First-principles data

## CaPb(BO3)2 (space group R-3)
HSE results
computed minimum direct band gap: 4.25 eV

## ZnGaF5 (space group C2/c)
r²SCAN results
computed minimum direct band gap: 4.94 eV

## TlThSbO6 (space group P312)
HSE results
computed minimum direct band gap: 3.97 eV

## LiAlO2 (space group R-3m)
HSE results
computed minimum direct band gap: 8.07 eV

## ScAlCO (space group P3m1)
HSE results
computed minimum direct band gap: 3.59 eV

## K2ThH6 (space group P-62m)
r²SCAN results
computed minimum direct band gap: 4.05 eV

## NaTlMg2Cl6 (space group P-31m)
HSE results
computed minimum direct band gap: 5.72 eV

## delafossite AgLuO2 (space group R-3m)
HSE results
computed minimum direct band gap: 4.37 eV

## Na3VO4 (space group Pmn21)
HSE results
computed minimum direct band gap: 5.82 eV

## CsPaO3 (space group C2/m)
HSE results
computed minimum direct band gap: 4.99 eV

## BaPTe3 (space group P21/c)
HSE results
computed minimum direct band gap: 1.92 eV

## marshite (copper(I) iodide)
HSE results
computed minimum direct band gap: 2.72 eV
lab value: band gap 3.1 eV (approximate value)

## La3CuGeS7 (space group P63)
HSE results
computed minimum direct band gap: 2.92 eV
lab value: band gap 2.57 eV

## Cs3Cd2Cl7 (space group I4/mmm)
HSE results
computed minimum direct band gap: 4.32 eV

## ordered Ba0.5Sr0.5Mg2Sb2 (space group P-3m1)
HSE results
computed minimum direct band gap: 2.09 eV
crystal density: 4.29 g/cm³
signed distance to the hull of all other phases (positive above): 1 meV atom⁻¹

## ordered Hg0.4Cd0.6Cl2 (space group R-3m)
HSE results
computed minimum direct band gap: 3.61 eV